Crystal & Symmetry & Case & Functional & Remark & Result & experiment \\
\hline
Na$_2$NiF$_6$ & Fm$\bar{3}$m & - & DFT-PBEsol & without LO-TO splitting & top zone-centre optical mode 667 cm^-1 & - \\
α-Zr & - & - & DFT-PBE & - & calculated E$_g$ 0.00 eV & band gap 0 eV (a metal, no gap) \\
TiSi$_2$C$_3$ & P3m1 & - & DFT-r2SCAN & - & N(E) within ~0.2 eV of E$_F$ 0.353 states/eV per atom & - \\
Cd$_2$SSe & P3m1 & (0001) plane strained biaxially by +1.5% & DFT-PBEsol & - & calculated min. direct gap 0.654 eV & - \\